DFT results

LiAg₂SO₄F [P4̄2m] was studied in HSE03+SOC, where its volume per atom equals 13.2 Å³/atom. Within optB88-vdW, CuSn₂GaO₄ [C2/m] is found to have a volume per atom of 15.0 Å³/atom. Within hybrid DFT (HSE06), LaFe₂P₂ [I4/mmm] (at 6 GPa) is found to have a volume per atom of 14.5 Å³/atom. YSc₂AlN₄ [R3̄m] (at 9 GPa) was studied in hybrid DFT (HSE06), where its volume per atom equals 10.9 Å³/atom. Within PET-OMAD-S+D3(BJ) (machine-learned potential), 3R-tungsten diselenide [R3m] (-0.5% biaxial strain in the (0001) plane) is found to have a volume per atom of 18.7 Å³/atom. Experiment gives unstrained WSe2 (P63/mmc) a volume of 20.26 Å³/atom (diffraction). AlGa2P2Sb [Imm2] was studied in DFT (r2SCAN), where its volume per atom equals 23.0 Å³/atom. In₃BN₂P₂ [P3m1] was studied in TM, where its volume per atom equals 16.8 Å³/atom. CrRh [Pmma] was studied in MS-B86bl, where its volume per atom equals 12.5 Å³/atom. LaZn2Al2 [I4/mmm] was studied in WC, where its volume per atom equals 19.3 Å³/atom. In experiments on it, the volume is 20.29 Å³/atom (diffraction). BaGa [R3̄m] was studied in DFT (LDA), where its volume per atom equals 35.9 Å³/atom. Within DFT (r2SCAN), Ti₃InSi₂ [P4/mmm] is found to have a volume per atom of 15.9 Å³/atom. Within PET-OMat-S (machine-learned potential), NbRhNi [I4mm] is found to have a volume per atom of 14.5 Å³/atom.